| Crystal | Space group | System | Method | Result | experiment |
|---|---|---|---|---|---|
| full-Heusler ScAu2Al | - | - | DFT (LDA) | V/N 16.8 Å3/atom | - |
| hcp zinc | P63/mmc | - | DFT (LDA) | V/N 13.3 Å3/atom | volume = 15.21 Å³/atom (diffraction) |
| hexagonal lithium phosphide | - | - | PBE+D3(BJ) | hole eff. mass (directional harmonic avg.) 0.648 m_e | - |
| ReB2-type osmium diboride | - | - | DFT (PBE) | electronic density of states near the Fermi level (within about 0.2 eV) 0.342 states/eV per atom | - |
| Al1 Ba1 Ge1 H1 | P3m1 | -0.8% uniaxial strain along [0001] | DFT (PBEsol) | unit-cell parameter a 4.336 Å; c 5.062 Å; theoretical density 4.795 g/cc; average nearest-neighbor distance 2.148 Å; shortest H–neighbor distance in the first coordination shell 1.740 Å; d_max from H to its first coordination shell 1.740 Å | unstrained Al1 Ba1 Ge1 H1 (P3m1): a = 4.344 Å (295 K, powder X-ray diffraction) |
| Al1 Cu2 Ti1 | P4mm | - | DFT (PBEsol) | bulk resistivity × MFP, directional mean 10.07 10⁻¹⁶ Ω m²; bulk resistivity × MFP, basal plane 10.84 10⁻¹⁶ Ω m²; ρ0λ along c 8.833 10⁻¹⁶ Ω m²; Poisson's ratio (Voigt–Reuss–Hill average) 0.352; longitudinal acoustic velocity (polycrystalline average) 5.660 km/s; transverse wave speed cT in a polycrystalline solid 2.702 km/s | - |
| C2 Nb1 Ta1 | P-3m1 | - | DFT (r2SCAN) | electronic density of states near the Fermi level (within about 0.2 eV) 0.387 states/eV per atom; average vF 4.820 10⁵ m/s | - |
| magnesium telluride (MgTe) | Cmc21 | - | DFT (PBEsol) | unit-cell parameter a 4.568 Å; lattice parameter b 7.895 Å; c 7.412 Å; theoretical density 3.775 g/cc; average nearest-neighbor distance 2.788 Å; average bond length from Te to its 4 closest atoms 2.789 Å | MgTe (wurtzite, P63mc): density = 3.85 g/cm³ |